HSE06+BSE gives ordered Ba0.5Sr0.5O2 in #12 (at 12 GPa) a ground-state direct-exciton binding energy of 1.198 eV and an index of refraction n at a wavelength of 589 nm accounting for electron-hole attraction of 1.893.
rSCAN gives WTiSi2C4 in P3m1 (P3m1 order with 30% unlike pairs) (remark: doubtful: the average over energy may be far from the value at the Fermi level itself, and can even change the other way) a density of states N(E) averaged over approximately EF ± 0.4 eV of 0.305 states/eV per atom.
r2SCAN meta-GGA predicts that ordered Mg0.25Hg0.75S in #160 has a ΔEf of -0.55 eV atom⁻¹.
vdW-DF-cx predicts that AgIrS2 (silver iridium sulfide) in #164 (remark: without LO-TO splitting) has a highest phonon wavenumber at q = 0 (without LO–TO splitting) of 329 cm⁻¹.
r2SCAN+rVV10 gives MoTlOCl4 in #5 a magnetic moment per atom of 0.14 μB per atom.
PET-OMat-S (machine-learned potential) predicts that RhCo6Pt in P-6m2 has a bulk modulus B of 113 GPa.
vdW-DF-cx predicts that the Sc-Pt-Ni-Ga compound Sc4PtNi2Ga in #166 (remark: doubtful: it includes the strain energy of another functional's geometry) has a ΔEf of -0.72 eV atom⁻¹.
MS2 gives Cs2KZrOF5 in I4mm (remark: doubtful: it includes the strain energy of another functional's geometry) a ΔEf of -3.11 eV atom⁻¹.
DFT-LDA gives CI2Se4 in Pna21 (remark: doubtful: it relaxed to a cell whose proportions differ from the given one's by over 8%) a V/N of 27.9 Å³/atom.
r2SCAN meta-GGA predicts that PAuF6 in Fm-3m has a V/N of 17.5 Å³/atom.
PET-MAD-S 1.6 (machine-learned potential) gives stannite Cu2CdSnSe4 in #121 a V/N of 24.6 Å³/atom. Measurements on Cu2CdSnSe4 (I-42m) find a volume of 24.26 Å³/atom (diffraction).
PET-OMAD-S (machine-learned potential) predicts that the Sr-Pd-Ag compound Sr2Pd2Ag in #15 has a lowest zone-centre optic mode frequency (negative when imaginary) of 66.04 cm⁻¹.